| Compound | Symmetry | Case | Functional | Remark | Result | experiment |
|---|---|---|---|---|---|---|
| C5Si4Sn | I-4m2, tetragonal | shear strain of +5.4% between the [100] and [001] directions | GGA-PBE | doubtful | orientationally averaged electronic relative permittivity εr,∞ 7.673; directionally averaged long-wavelength refractive index 2.770 | - |
| Zr3Si3N8 | Imm2 | on the lattice of Ge3Si3N8 | GGA-PBE | doubtful | orientationally averaged electronic relative permittivity εr,∞ 8.924; directionally averaged long-wavelength refractive index 2.987 | - |
| BrClRb2 | P4/mmm, tetragonal | - | GGA-PBEsol | - | orientationally averaged electronic relative permittivity εr,∞ 2.753; directionally averaged long-wavelength refractive index 1.659; optical birefringence (extraordinary minus ordinary) -0.006 | - |
| AlCdInO4 | R3m, rhombohedral | - | GGA-PBEsol | doubtful | orientationally averaged electronic relative permittivity εr,∞ 4.644; directionally averaged long-wavelength refractive index 2.155 | - |
| AlGaAs2 | P3m1 | - | GGA-PBE | doubtful | orientationally averaged electronic relative permittivity εr,∞ 11.96; directionally averaged long-wavelength refractive index 3.458 | - |
| AlInN3Sc | I4mm, tetragonal | - | GGA-PBEsol | doubtful | orientationally averaged electronic relative permittivity εr,∞ 9.200 | - |
| Sr2MgWO6 | I4/m | - | GGA-PBE | - | orientationally averaged electronic relative permittivity εr,∞ 4.341; directionally averaged long-wavelength refractive index 2.083; optical birefringence (extraordinary minus ordinary) 0.014; lowest zone-center optical phonon frequency (negative if imaginary) -25.82 cm-1 | - |
| GeO4Si | Cmmm, orthorhombic | at the lattice parameters of TiGeO4 | GGA-PBE | doubtful | orientationally averaged electronic relative permittivity εr,∞ 4.668; directionally averaged long-wavelength refractive index 2.160 | - |
| gamma-lithium metaborate | - | ε = -1.5% along [001], all other strain components zero | GGA-PBEsol | - | orientationally averaged electronic relative permittivity εr,∞ 2.974; directionally averaged long-wavelength refractive index 1.724; optical birefringence (extraordinary minus ordinary) 0.017 | - |
| BN | F-43m | - | revPBE+D3(BJ) | - | orientationally averaged electronic relative permittivity εr,∞ 4.622 | electronic permittivity = 4.5 (cubic, 300 K) |
| InN3Y2 | P-3m1, trigonal | - | GGA-PBEsol | - | orientationally averaged electronic relative permittivity εr,∞ 9.269; directionally averaged long-wavelength refractive index 3.045; optical birefringence (extraordinary minus ordinary) -0.064 | - |
| rock-salt magnesium oxide | - | (111)-plane biaxial strain: +0.8% | GGA-PBE | - | orientationally averaged electronic relative permittivity εr,∞ 3.182; directionally averaged long-wavelength refractive index 1.784; optical birefringence (extraordinary minus ordinary) -0.005 | unstrained MgO (Fm-3m): refractive index = 1.7227 (polycrystal, at 1000 nm, 293 K); unstrained MgO (NaCl type, Fm-3m): electronic permittivity = 2.95 (infrared reflectivity oscillator fit) |
| lithium metasilicate | Cmc21, orthorhombic | (100)-plane biaxial strain: -1.6% | GGA-PBE | - | orientationally averaged electronic relative permittivity εr,∞ 2.725; directionally averaged long-wavelength refractive index 1.651 | unstrained Li2SiO3 (Cmc21): refractive index = 1.587 (at 589 nm, in the basal plane) |
| α-CsCl | Pm-3m | - | GGA-PBEsol | - | orientationally averaged electronic relative permittivity εr,∞ 2.992; directionally averaged long-wavelength refractive index 1.730; optical birefringence (extraordinary minus ordinary) 0.000 | electronic permittivity = 2.6 (CsCl type, infrared reflectivity oscillator fit), refractive index = 1.6418 (at 589 nm) |
| NaCl-type lithium fluoride | - | - | DFT-LDA | - | orientationally averaged electronic relative permittivity εr,∞ 2.114; directionally averaged long-wavelength refractive index 1.454; optical birefringence (extraordinary minus ordinary) 0.000 | electronic permittivity = 1.92 (rocksalt, long-wavelength electronic), refractive index = 1.3915 (cubic, at 589 nm, 298 K) |
| stishovite (silica) | - | shear strain of +2.4% between the [001] and [100] directions | GGA-PBEsol | - | orientationally averaged electronic relative permittivity εr,∞ 3.513 | unstrained SiO2 (amorphous): electronic permittivity = 2.13 (293 K, square of refractive index) |
| CdS2Zn | P3m1, trigonal | uniaxial strain ε = +1% along [0001] | GGA-PBEsol | doubtful | orientationally averaged electronic relative permittivity εr,∞ 6.212; directionally averaged long-wavelength refractive index 2.492 | - |
| zirconium nitride fluoride | F-43m, cubic | uniaxial strain ε = +0.5% along [001] | GGA-PBE | - | orientationally averaged electronic relative permittivity εr,∞ 6.747 | - |
| O7ScSi2Y | C2, monoclinic | under biaxial strain of +3.6% in the (001) plane, other dimensions fixed | r²SCAN+D3(BJ)-ATM | - | orientationally averaged electronic relative permittivity εr,∞ 3.218; directionally averaged long-wavelength refractive index 1.794 | - |
| 1T-SSeSn | - | at 0.5 GPa | PBE+D3(BJ) | doubtful | orientationally averaged electronic relative permittivity εr,∞ 10.61 | - |
| zinc-blende gallium nitride | F-43m, cubic | (001)-plane biaxial strain: +1.2% | r²SCAN | - | orientationally averaged electronic relative permittivity εr,∞ 5.556 | unstrained GaN (zinc blende, F-43m): electronic permittivity = 5.35 (single crystal, 300 K) |
| AsGa4P3 | P-43m, cubic | - | GGA-PBE | doubtful | orientationally averaged electronic relative permittivity εr,∞ 11.49; directionally averaged long-wavelength refractive index 3.390 | - |
| rock-salt rubidium chloride | - | - | GGA-PBE | - | orientationally averaged electronic relative permittivity εr,∞ 2.280; directionally averaged long-wavelength refractive index 1.510; optical birefringence (extraordinary minus ordinary) 0.000 | electronic permittivity = 2.19, refractive index = 1.49 (rocksalt, single crystal) |
| zinc-blende AlP | F-43m | at 3 GPa | r²SCAN+D3(BJ) | - | orientationally averaged electronic relative permittivity εr,∞ 7.328; directionally averaged long-wavelength refractive index 2.707; optical birefringence (extraordinary minus ordinary) 0.000 | AlP (F-43m) at ambient pressure: electronic permittivity = 7.5 (300 K); AlP (zincblende, F-43m) at ambient pressure: refractive index = 3 (298 K) |